Computed values

At the DFT (PBE) level, Nb3Ni20C6 [Fm-3m] shows a lattice parameter a of 10.51 angstrom.
At the DFT (PBEsol) level, Ta2Nb2VN5 [Imm2, orthorhombic] (at a pressure of 2 GPa) shows a lattice parameter a of 3.043 angstrom, a unit-cell edge length b of 4.299 angstrom, a unit-cell edge length c of 15.46 angstrom, a crystal density of 10.98 g cm⁻³, a mean nearest-neighbour (NN) spacing of 2.119 angstrom and a smallest first-neighbour distance of vanadium of 2.013 angstrom.
At the PBE+D3(BJ) level, Hf2ZrSe3Te3 [P3m1, trigonal] (under biaxial strain of +0.5% in the (0001) plane) shows a lattice parameter a of 3.819 angstrom, a unit-cell edge length c of 19.08 angstrom, a crystal density of 7.358 g cm⁻³, a mean nearest-neighbour (NN) spacing of 2.743 angstrom, a smallest first-neighbour distance of tellurium of 2.886 angstrom and a d_max from Te to its first coordination shell of 2.905 angstrom.
According to DFT (PBE), W2ReO9 [Cmmm] (-0.75% uniaxial strain along [100]) has a lattice parameter a of 5.365 angstrom, a unit-cell edge length b of 16.29 angstrom, a unit-cell edge length c of 3.821 angstrom, a crystal density of 6.939 g cm⁻³, a mean nearest-neighbour (NN) spacing of 1.899 angstrom and a smallest first-neighbour distance of rhenium of 1.887 angstrom.
According to DFT (PBEsol), NbVN2 [P-6m2, hexagonal] has a lattice parameter a of 2.868 angstrom, a unit-cell edge length c of 5.300 angstrom, a crystal density of 7.558 g cm⁻³ and a mean nearest-neighbour (NN) spacing of 2.101 angstrom.
According to DFT (PBEsol), LiPd [P-6m2, hexagonal] has a lattice parameter a of 2.739 angstrom, a unit-cell edge length c of 4.151 angstrom, a crystal density of 6.978 g cm⁻³, a mean nearest-neighbour (NN) spacing of 2.609 angstrom and a shortest Pd nearest-neighbor distance of 2.609 angstrom. As measured, LiPd (P-6m2) has a = 2.767, c = 4.149 Å (diffraction).
According to DFT (PBEsol), NiAuSn8 [C222, orthorhombic] has a lattice parameter a of 6.400 angstrom, a unit-cell edge length b of 11.43 angstrom, a unit-cell edge length c of 6.428 angstrom, a crystal density of 8.515 g cm⁻³, a mean nearest-neighbour (NN) spacing of 2.713 angstrom and a smallest first-neighbour distance of gold of 2.853 angstrom.
According to DFT (PBEsol), ordered Ga0.25Al0.75N [P-43m, cubic] has a lattice parameter a of 4.407 angstrom, a crystal density of 4.011 g cm⁻³ and a mean nearest-neighbour (NN) spacing of 1.902 angstrom.
At the r2SCAN meta-GGA level, ordered Hf0.25Zr0.25Ti0.5GeSi [C222, orthorhombic] shows a lattice parameter a of 8.646 angstrom, a unit-cell edge length b of 8.848 angstrom, a unit-cell edge length c of 5.032 angstrom, a crystal density of 6.628 g cm⁻³, a mean nearest-neighbour (NN) spacing of 2.628 angstrom and a smallest first-neighbour distance of titanium of 2.654 angstrom.
At the r2SCAN meta-GGA level, TaNb4N5 [P-6m2] (+2% uniaxial strain along [11-20]) shows a lattice parameter a of 2.951 angstrom, a unit-cell edge length c of 14.36 angstrom, a crystal density of 9.421 g cm⁻³, a mean nearest-neighbour (NN) spacing of 2.221 angstrom, a smallest first-neighbour distance of tantalum of 2.216 angstrom and a d_max from Ta to its first coordination shell of 2.239 angstrom.
At the r2SCAN meta-GGA level, BaPd2Ge2 [I4/mmm] (at 8 GPa) shows a lattice parameter a of 4.384 angstrom, a crystal density of 8.306 g cm⁻³, a mean nearest-neighbour (NN) spacing of 2.677 angstrom and a Ba-site bond length averaged over the 16 nearest neighbours of 3.387 angstrom.
At the r2SCAN meta-GGA level, Sr2HfZrO6 [P21/c] (+2.4% biaxial strain in the (001) plane) shows a lattice parameter a of 8.384 angstrom, a unit-cell edge length b of 5.919 angstrom, a unit-cell edge length c of 5.707 angstrom, a crystal density of 6.343 g cm⁻³, a mean nearest-neighbour (NN) spacing of 2.190 angstrom and a smallest first-neighbour distance of zirconium of 2.097 angstrom.
According to DFT (PBEsol), K3TaNb2O9 [Cm] has a lattice parameter a of 5.664 angstrom, a unit-cell edge length b of 5.656 angstrom, a unit-cell edge length c of 11.96 angstrom, a crystal density of 5.442 g cm⁻³, a mean nearest-neighbour (NN) spacing of 2.091 angstrom and a conventional unit cell angle β of 90.06 °.
At the DFT (PBEsol) level, ordered Ba0.5Sr0.5TiO3 [P4/mmm, tetragonal] (under uniaxial strain of +1% in the [001] direction) shows a lattice parameter a of 3.927 angstrom, a unit-cell edge length c of 7.947 angstrom, a crystal density of 5.645 g cm⁻³, a mean nearest-neighbour (NN) spacing of 2.124 angstrom, a smallest first-neighbour distance of strontium of 2.746 angstrom and a d_max from Sr to its first coordination shell of 2.777 angstrom.
According to DFT (PBE), Ca2Si3C [R32, rhombohedral] has a lattice parameter a of 8.358 angstrom, a unit-cell edge length c of 10.67 angstrom, a crystal density of 2.723 g cm⁻³, a mean nearest-neighbour (NN) spacing of 2.306 angstrom, a smallest first-neighbour distance of silicon of 1.968 angstrom and a d_max from Si to its first coordination shell of 1.968 angstrom.
According to r2SCAN meta-GGA, Ti2TaW3 [P3m1] has a lattice parameter a of 4.509 angstrom, a unit-cell edge length c of 5.588 angstrom, a crystal density of 13.98 g cm⁻³, a mean nearest-neighbour (NN) spacing of 2.741 angstrom, a smallest first-neighbour distance of tantalum of 2.732 angstrom and a d_max from Ta to its first coordination shell of 3.273 angstrom.
According to DFT (PBEsol), RuCo [R-3m, rhombohedral] (remark: not the ground state) has a lattice parameter a of 2.581 angstrom, a unit-cell edge length c of 12.38 angstrom, a crystal density of 11.16 g cm⁻³, a mean nearest-neighbour (NN) spacing of 2.545 angstrom and a shortest Ru nearest-neighbor distance of 2.545 angstrom.
According to PBE+U, CdFe2F8 [I422] has a lattice parameter a of 5.182 angstrom and a unit-cell edge length c of 10.86 angstrom.
At the DFT (PBE) level, BaZrSb6 [C2/m] shows a lattice parameter a of 15.27 angstrom, a unit-cell edge length b of 4.305 angstrom, a unit-cell edge length c of 9.624 angstrom, a crystal density of 6.153 g cm⁻³, a mean nearest-neighbour (NN) spacing of 2.983 angstrom and a conventional unit cell angle β of 125.1 °.
According to r²SCAN+D3(BJ), HfPtS4 [P2/m, monoclinic] (under biaxial strain of -0.75% in the (100) plane) has a lattice parameter a of 5.814 angstrom, a unit-cell edge length b of 3.562 angstrom, a unit-cell edge length c of 5.883 angstrom, a crystal density of 6.841 g cm⁻³, a mean nearest-neighbour (NN) spacing of 2.434 angstrom and a smallest first-neighbour distance of hafnium of 2.522 angstrom.
At the r2SCAN meta-GGA level, ordered Sn0.25Ge0.625Si0.125 [P3m1, trigonal] shows a lattice parameter a of 4.142 angstrom, a unit-cell edge length c of 13.69 angstrom, a crystal density of 5.133 g cm⁻³ and a mean nearest-neighbour (NN) spacing of 2.507 angstrom.
At the DFT (PBEsol) level, SnC (tin monocarbide) [P63mc, hexagonal] (under uniaxial strain of +3% in the [1-100] direction) shows a lattice parameter a of 3.625 angstrom, a unit-cell edge length c of 11.56 angstrom, a crystal density of 6.726 g cm⁻³, a mean nearest-neighbour (NN) spacing of 2.182 angstrom, a smallest first-neighbour distance of tin of 2.180 angstrom and a d_max from Sn to its first coordination shell of 2.205 angstrom.
According to rev-vdW-DF2, B6N5P [Cm, monoclinic] (under biaxial strain of -0.8% in the (001) plane) has a lattice parameter a of 13.04 angstrom, a unit-cell edge length b of 2.555 angstrom, a unit-cell edge length c of 8.569 angstrom, a crystal density of 2.127 g cm⁻³, a mean nearest-neighbour (NN) spacing of 1.477 angstrom and a smallest first-neighbour distance of boron of 1.416 angstrom.
At the rev-vdW-DF2 level, GaBNAs [P3m1, trigonal] (at a pressure of 0.5 GPa) shows a lattice parameter a of 2.652 angstrom, a unit-cell edge length c of 9.222 angstrom, a crystal density of 5.010 g cm⁻³, a mean nearest-neighbour (NN) spacing of 2.091 angstrom, a smallest first-neighbour distance of gallium of 2.652 angstrom and a d_max from Ga to its first coordination shell of 2.902 angstrom.